Simulation summary

According to r2SCAN+U, NiFeVO4 in No. 91 has a calculated density of 5.22 g cm⁻³ and a decomposition energy ΔEd (compound minus competing phases) of -19 meV atom⁻¹. According to r2SCAN meta-GGA, VSBr in No. 59 has a ΔHf of -1.2 eV/atom. According to r2SCAN+rVV10, alpha-OsP4 in P21/c has a ΔHf of -0.5 eV/atom. At the r2SCAN+U level, Rb3Fe2Cl9 in No. 164 shows a net magnetic moment μ of 0.0 μB/atom. At the r2SCAN meta-GGA level, BaNiP2 in No. 63 shows a bulk modulus K of 44 GPa. At the r2SCAN meta-GGA level, Ti3FeCo2 in No. 164 shows a cell volume per atom of 13 Å3/atom. According to r2SCAN meta-GGA, IrHg in No. 123 has a calculated density of 19.22 g cm⁻³, a decomposition energy ΔEd (compound minus competing phases) of 638 meV atom⁻¹, an energy of cohesion of 3.15 eV/atom and a DOS(EF) of 1.15 per eV per atom. According to r2SCAN meta-GGA, VWC2 in No. 160 has a calculated density of 11.09 g cm⁻³, a decomposition energy ΔEd (compound minus competing phases) of 50 meV atom⁻¹, an energy of cohesion of 7.31 eV/atom and a DOS(EF) of 0.32 per eV per atom. According to r2SCAN+D4, Ti2Nb2S5 in No. 160 has a cell volume per atom of 16 Å3/atom. According to r2SCAN meta-GGA, Pb2Hg4CdF10 in No. 139 has a cell volume per atom of 17 Å3/atom. At the r2SCAN meta-GGA level, MoGaGe in Fdd2 shows a modulus of rigidity of 104 GPa and an E-modulus of 259 GPa. At the r2SCAN+U level, KMnO2 in No. 33 shows a ΔHf of -1.8 eV/atom. At the r2SCAN meta-GGA level, CdFeF5 in C2/c shows a theoretical band gap of 2.4 eV. According to DFT (PBE), SmRh2 in No. 191 has a cell volume per atom of 21 Å3/atom. In the lab, SmRh2 (Fd-3m) shows a volume of 17.86 Å³/atom (diffraction). At the DFT (PBEsol) level, fluorite-type AuAl2 (compare: elements) shows a PBEsol equilibrium volume of 18.03 Å3/atom and a PBEsol formation enthalpy ΔHf at 0 K of -0.451 eV/atom. As measured, it has a volume of 18.00 Å³/atom (diffraction) and a formation enthalpy of -30.2 kcal/mol (298 K). According to HSE06 hybrid DFT, NaSbF6 in No. 148 has a cell volume per atom of 18 Å3/atom. Experimentally, NaSbF6 (Fm-3m) has a volume of 17.13 Å³/atom (diffraction). At the DFT (PBE) level, ilmenite-type NiMnO3 shows a largest local moment of 2.25 μ_B, a volume magnetization μ0M of 0.25 T and an energetic preference for ferromagnetism over the lowest-lying alternative ordering of -189 meV per magnetic atom. Experiment gives NiMnO3 (R-3) an ordered moment of 2.2 μB (for Mn, neutron diffraction) and a saturation magnetisation of 0.126 T (ilmenite, 298 K). At the HSE06 hybrid DFT level, TmTa3O6 in No. 155 (remark: 4f levels left out) shows a theoretical smallest direct band-gap energy Eg,dir of 2.72 eV. At the PBEsol+U+V (U and V by linear response) level, Fe3O4 in Pmma (element: Fe) shows a largest magnetic moment on any atom calculated with PBEsol+U+V of 3.86 μ_B. According to r2SCAN+U, TiVF6 in No. 14 has a largest local moment of 2.11 μ_B, a volume magnetization μ0M of 0.31 T and an energetic preference for ferromagnetism over the lowest-lying alternative ordering of 5 meV per magnetic atom. According to HSE06 hybrid DFT, Li5Ni2NbO8 in No. 3 has a ΔHf of -2.0 eV/atom. At the DFT (PBE) level, H3B7O9 in No. 5 shows a calculated density of 0.71 g cm⁻³, a decomposition energy ΔEd (compound minus competing phases) of 20 meV atom⁻¹ and an energy of cohesion of 6.00 eV/atom. According to r2SCAN+rVV10, Cu2CoCl6 in No. 58 has a calculated density of 3.61 g cm⁻³, a decomposition energy ΔEd (compound minus competing phases) of 35 meV atom⁻¹ and an energy of cohesion of 3.21 eV/atom. According to PBEsol, harmonic, Hf2Re3Ir in No. 194 has a lowest Γ-point optical phonon frequency (PBEsol, negative if imaginary) of 74 cm⁻¹, a highest Γ-point phonon frequency without LO-TO splitting (PBEsol) of 253 cm⁻¹, a PBEsol-calculated frequency of the lowest-lying cell-doubling phonon (negative for an unstable mode) of 39 cm⁻¹, a PBEsol frequency of the most unstable phonon mode (negative, or 0 if no mode is unstable) of 0 cm⁻¹, a maximum phonon frequency (PBEsol) of 253 cm⁻¹ and a centroid of the PBEsol phonon density of states of 132 cm⁻¹. At the r2SCAN+rVV10 level, Cs2CuMnF6 in I4/mmm shows a ΔHf of -2.7 eV/atom. According to DFT (PBE), C15 ScCo2 has an energy difference ΔE = E(AFM) − E(FM) with both states in the same structure of 20.2 meV per magnetic atom, a change in E_AFM − EFM per 1% volume expansion of 2.58 meV per magnetic atom, a relative volume excess of the ferromagnetic state over the antiparallel spin state of 1.44 % and a ratio of local moment magnitudes in the ferromagnetic state to those in the antiferromagnetic state of 1.85. At the r2SCAN+rVV10 level, Mg2GeTeBr4 in No. 156 shows a cell volume per atom of 28 Å3/atom. According to DFT (PBE), CuScF6 in P21/c has a calculated density of 3.11 g cm⁻³, a decomposition energy ΔEd (compound minus competing phases) of 27 meV atom⁻¹ and an energy of cohesion of 4.44 eV/atom. At the r2SCAN meta-GGA level, Co2SnSe3S in No. 8 shows a largest altermagnetic band splitting of 0.14 eV, an average altermagnetic spin splitting of 0.037 eV and a stabilization energy of the best altermagnetic state over the best non-altermagnetic state of 16.7 meV per magnetic atom. At the r2SCAN meta-GGA level, K3Ag(PO4)2 in No. 12 shows a largest local moment of 0.70 μ_B, a volume magnetization μ0M of 0.00 T and an energetic preference for ferromagnetism over the lowest-lying alternative ordering of -15 meV per magnetic atom. According to r2SCAN meta-GGA, CaTiF6 in No. 225 has a cell volume per atom of 17 Å3/atom. In the lab, CaTiF6 (R-3m) shows a volume of 16.99 Å³/atom (diffraction). According to r2SCAN meta-GGA, RbScCr2O8 in No. 164 has a cell volume per atom of 17 Å3/atom.